Calculated properties

* Ca2Mn6P5 (I4/mmm): PBE magnetization M 0.8 μ_B/atom
* Pb2TiSnO6 (P4mm): LDA electron effective mass m* 0.74 m_0
* Sn3V2O8, freestanding sheet, both in-plane lattice constants changed by +1.2%: r²SCAN+rVV10 ionization potential (IP) 5.9 eV
* BaPbZr2O6 (I4mm): PET-OMAD-S (machine-learned potential) volume 15 Å^3/atom
* NaLaCu10 (P6/mmm): PBEsol mean density of states in a window of roughly ±0.4 eV centred on EF 0.416 states/eV per atom
* TiWO5 (Pmc21), biaxial ε∥ = -2%, (001) plane: PBE calculated smallest direct gap 2.435 eV
* ScOH (Fddd), constrained to the InOH lattice: HSE06 calculated smallest direct gap 3.420 eV
* L10 AuCu (P4/mmm), biaxial ε∥ = +0.5%, (001) plane: LDA volume 14 Å^3/atom [lab value: unstrained AuCu (P4/mmm): volume 14.39 Å³/atom (diffraction)]
* diamond-cubic Ge (Fd-3m): PET-OMAD-S (machine-learned potential) (remark: without LO-TO splitting) highest phonon wavenumber at q = 0 (without LO–TO splitting) 284 cm-1 [lab value: highest zone-centre phonon 301 cm⁻¹ (diamond type, Raman scattering)]
* Ba2ScNbO6 (P4/mmm): PBE formation energy -3.1 eV per atom
* Hf2IrNi (P4/mmm): PBE mean density of states in a window of roughly ±0.2 eV centred on EF 0.940 states/eV per atom, average Fermi velocity 3.608 10⁵ m/s
* HfTaVN3 (P3m1), constrained to the HfTaNbN3 lattice: PBE mean density of states in a window of roughly ±0.2 eV centred on EF 0.643 states/eV per atom
* inverse Heusler Mn2CoGe (F-43m): SCAN (remark: doubtful) mean density of states in a window of roughly ±0.2 eV centred on EF 0.438 states/eV per atom, average Fermi velocity 2.837 10⁵ m/s, spin polarization near the Fermi level 98.01 %, maximum local spin moment 3.204 μ_B
* TiNbCN (R3m), +1.12% shear, axes [1-100] and [0001]: MACE-MPA-0 (machine-learned potential) E_strain 0.681 meV atom⁻¹, shear stress τ 1.882 GPa
* AgCuSe (Cmcm), +3.6% shear strain between [001] and [100]: r²SCAN (remark: without LO-TO splitting) highest phonon wavenumber at q = 0 (without LO–TO splitting) 219 cm-1
* ordered AlAs0.5Sb0.5 (P3m1), -1% uniaxial strain parallel to [0001]: PET-OMat-S+D3(BJ) (machine-learned potential) volume 26 Å^3/atom
* CoZnAsBr (R3m), biaxial ε∥ = +2.4%, (0001) plane: PBEsol lattice strain perpendicular to the (0001) planes -1.574 %
* Cd2NF (P-3m1): r²SCAN+rVV10 mean density of states in a window of roughly ±0.2 eV centred on EF 0.183 states/eV per atom, average Fermi velocity 2.087 10⁵ m/s
* strontium zirconium trioxide (SrZrO3) (P4mm): PBEsol electron effective mass m* 0.58 m_0
* NaTiNBr (R3m): MACE-MPA-0 (machine-learned potential) volume 17 Å^3/atom
* anatase-type zirconium(IV) oxide: LDA electron effective mass m* 0.60 m_0
* Ba2TiPbO6 (Amm2), biaxial ε∥ = +3.6%, (100) plane: PBEsol volume 15 Å^3/atom
* alpha-B (R-3m), -3% uniaxial strain along [1-100]: PET-MAD-S 1.6 (machine-learned potential) volume 7 Å^3/atom [lab value: unstrained B (R-3m): volume 7.32 Å³/atom (diffraction)]
* ordered Sb2Te0.5Se0.5 (P-3m1), +2.25% uniaxial strain parallel to [0001]: optB88-vdW (remark: doubtful) mean density of states in a window of roughly ±0.4 eV centred on EF 0.426 states/eV per atom
* ordered Ta1.5Nb1.5Al2 (Amm2): PBE mean density of states in a window of roughly ±0.2 eV centred on EF 0.366 states/eV per atom
* Hf3V2S10 (P-3m1), on the lattice of Hf3V2Se10: PBE+D3(BJ) mean density of states in a window of roughly ±0.4 eV centred on EF 0.399 states/eV per atom, spin polarization near the Fermi level 83.28 %, maximum local spin moment 1.171 μ_B
* HfZrO4 (Pmmn): PBE formation energy -3.4 eV per atom
* WCrO6 (P4/mmm), under an applied pressure of 3 GPa: r²SCAN (remark: doubtful) N(EF) 0.502 states/eV per atom
* ordered PbZnSe0.5Te1.5 (Pmmm), constrained to the Pb2Sn2SeTe3 lattice: r²SCAN mean distance to the closest neighbouring atom 3.094 Å, mean bond length between the Zn site and its 6 nearest neighbours 3.185 Å
* ordered InAs0.5Sb0.5 (P-4m2): PBE+D3(BJ) calculated bandgap 0.0 eV [lab value: InAs0.5Sb0.5 (alloy, zinc blende, F-43m): band gap 0.11 eV (film, 5 K, magneto-infrared transmission)]
* Ni3Cu4 (C2/m): PBE (remark: doubtful: it includes the strain energy of another functional's geometry) formation energy 0.0 eV per atom
* 312 MAX phase Ti3C2Ge, -3% uniaxial strain parallel to [1-100]: PBEsol unit-cell parameter a 3.003 Å, unit-cell edge length c 17.85 Å, density 5.623 g/cm³, mean distance to the closest neighbouring atom 2.174 Å, shortest Ti nearest-neighbour distance 2.046 Å, longest center-to-vertex distance in the Ti coordination polyhedron 2.177 Å [lab value: unstrained Ti3C2Ge (312 MAX phase, P63/mmc): density 5.6 g/cm³; unstrained Ti3C2Ge (P63/mmc): a = 3.07, c = 17.76 Å]